Computed values

PET-OMAD-S (machine-learned potential) predicts that Ti4Ta3VC8 (C2/m, no. 12) (+1.2% uniaxial strain along [001]) has an atomic volume of 10.2 A^3/atom. DFT-PBEsol gives Nb2Mo (P-3m1, no. 164) an atomic volume of 16.6 A^3/atom. DFT-PBE gives NbPbSi2Ge4 (Pm, no. 6) an atomic volume of 22.3 A^3/atom. RPBE+D3 predicts that GaAlNP (Pmc21, no. 26) has an atomic volume of 15.6 A^3/atom. DFT-PBE predicts that PdSb2 (C2/c, no. 15) (-2.4% biaxial strain in the (001) plane) has an atomic volume of 26.2 A^3/atom. Experimentally, unstrained PdSb2 (Pa-3) has a volume of 22.45 Å³/atom (diffraction). DFT-PBE gives ordered Zr0.5Ti0.5O2 (P2/c, no. 13) (+1% biaxial strain in the (010) plane) an atomic volume of 13.2 A^3/atom. DFT-PBE gives GeHfN2 (R-3m, no. 166) an atomic volume of 13.0 A^3/atom. DFT-PBEsol predicts that CuAl4 (Ccce) (at 2.5 GPa) has an atomic volume of 16.1 A^3/atom. PET-OMAD-S (machine-learned potential) gives Ta2WMo2C5 (P3m1) (+2% biaxial strain in the (0001) plane) an atomic volume of 11.0 A^3/atom. DFT-PBE gives HfZrTiSiO8 (I-4m2, no. 119) an atomic volume of 11.8 A^3/atom. rev-vdW-DF2 gives ordered In0.25Ga0.75Se (Cm, no. 8) (+1.6% biaxial strain in the (100) plane) an atomic volume of 26.7 A^3/atom. DFT-r2SCAN gives rhombohedral NaNbO3 (R3c, no. 161) an atomic volume of 12.0 A^3/atom. As measured, it has a volume of 11.93 Å³/atom (84 K, diffraction). DFT-r2SCAN gives ZrTiN2 (P-6m2) (-0.75% biaxial strain in the (0001) plane) an atomic volume of 10.7 A^3/atom. SevenNet-0+D3(BJ) (machine-learned potential) gives NaBeSb (P63/mmc) (-2.4% biaxial strain in the (0001) plane) an atomic volume of 21.5 A^3/atom. Experimentally, unstrained NaBeSb (P63/mmc) has a volume of 23.10 Å³/atom (diffraction). RPBE gives CdMg2O3 (P3m1, no. 156) an atomic volume of 14.1 A^3/atom. DFT-PBE gives α-CsSnI3 an atomic volume of 50.7 A^3/atom. Experiment gives CsSnI3 (Pnma) a volume of 43.59 Å³/atom (300 K, diffraction). DFT-PBEsol gives AsTe (Fm-3m) (+0.5% biaxial strain in the (001) plane) an atomic volume of 25.2 A^3/atom. PET-OMat-S (machine-learned potential) predicts that PbSnSSe (Amm2, no. 38) (at 6 GPa) has an atomic volume of 24.1 A^3/atom. DFT-PBEsol gives cubic CaNbO3 an atomic volume of 12.9 A^3/atom. DFT-PBE gives LuNi2B2C (I4/mmm) (at 2 GPa) an atomic volume of 10.5 A^3/atom. rigid-ion Morse (force field) gives TiGe3O8 (Immm, no. 71) an atomic volume of 9.7 A^3/atom. PET-OMAD-S (machine-learned potential) predicts that zinc-blende Si0.5Ge0.5 has an atomic volume of 21.2 A^3/atom. DFT-PBE predicts that monoclinic Cu2GeS3 (Cc, no. 9) has an atomic volume of 18.9 A^3/atom. MACE-MPA-0 (machine-learned potential) predicts that MgZn2O3 (C2/m, no. 12) (-1.5% biaxial strain in the (001) plane) has an atomic volume of 9.8 A^3/atom. DFT-PBEsol predicts that Ga2InBAs4 (Pm, no. 6) (+2.4% biaxial strain in the (001) plane) has an atomic volume of 22.2 A^3/atom. PET-OMAD-S (machine-learned potential) predicts that WNiSi (Amm2, no. 38) has an atomic volume of 12.2 A^3/atom. DFT-PBE predicts that BiMnO3 (R3, no. 146) (remark: not the ground state) has an atomic volume of 12.8 A^3/atom. PET-OMAD-S (machine-learned potential) predicts that ordered Ge0.75Si0.25 (P-6m2, no. 187) (+2% uniaxial strain along [0001]) has an atomic volume of 22.3 A^3/atom. DFT-PBE gives LiErSe2 (R-3m) (-1.2% biaxial strain in the (0001) plane) an atomic volume of 22.8 A^3/atom. revPBE+D3(BJ) gives Cu2ZnSnS4 (I-42m, no. 121) (-1.6% uniaxial strain along [001]) an atomic volume of 19.3 A^3/atom. Experiment gives unstrained Cu2ZnSnS4 (I-4) a volume of 20.02 Å³/atom (293 K, diffraction). PET-OMAD-S (machine-learned potential) gives Al6PAs4Sb (R3, no. 146) an atomic volume of 23.4 A^3/atom. LAK predicts that TaWGe (P3m1, no. 156) has an atomic volume of 17.8 A^3/atom.